With r²SCAN, we obtain for A15 triniobium aluminide [Pm-3n] an energy of formation of -0.22 eV/atom. As measured, it has a formation enthalpy of -77 kJ/mol (powder, 298 K, Knudsen effusion vapour pressure).
Calculations on AsS3 [I213] with r2SCAN+rVV10, without spin-orbit coupling, at 300 K yield a density-of-states mass of the electrons of 7.17 mₑ and a density-of-states mass of the holes of 5.19 mₑ.